Computed values

| formula | symmetry | theory | remark | formation energy from the elements [eV atom⁻¹] | experimental value |
|---|---|---|---|---|---|
| trigonal Mo2 Ru1 | P-3m1, #164 | RPA@r2SCAN | - | 0.15 | - |
| tetragonal Al4 Ga1 N2 Sb3 | I-4m2, #119 | DFT (r2SCAN) | - | -0.23 | - |
| orthorhombic Cd1 O6 Pt3 | Cmmm, #65 | r2SCAN+rVV10 | doubtful: it includes the strain energy of another functional's geometry | -0.88 | - |
| cubic Pd3 Zr1 | Pm-3m, #221 | optB88-vdW | - | -0.83 | Pd3 Zr1 (P63/mmc): formation enthalpy -337.6 kJ/mol, or -0.8747 eV/atom (powder, direct synthesis calorimetry) |
| cubic Cd1 La2 Si1 | Fm-3m, #225 | optB88-vdW | - | -0.45 | - |
| monoclinic As6 Ca4 Nb1 Ta1 | C2, #5 | PET-OMat-S (machine-learned potential) | - | -0.72 | - |
| hexagonal Ga1 Hf2 P1 | P6$_{3}$/mmc, #194 | MACE-MPA-0 (machine-learned potential) | - | -0.82 | - |
| orthorhombic Ag2 Hg1 S2 Sn1 Te2 | Fmm2, #42 | DFT-PBEsol | - | -0.15 | - |
| cubic Ca1 Ga1 Sr1 Zn1 | F-43m, #216 | DFT (r2SCAN) | - | -0.32 | - |
| full-Heusler Ba$_{2}$AuSb | - | PET-OMat-S (machine-learned potential) | - | -0.93 | - |
| orthorhombic Fe2 Ge4 Ir1 Ru1 Sr2 | C222, #21 | MACE-MPA-0 (machine-learned potential) | - | -0.41 | - |
| tetragonal Pb5 S2 Se3 | I4/mmm, #139 | DFT (r2SCAN) | - | -0.68 | - |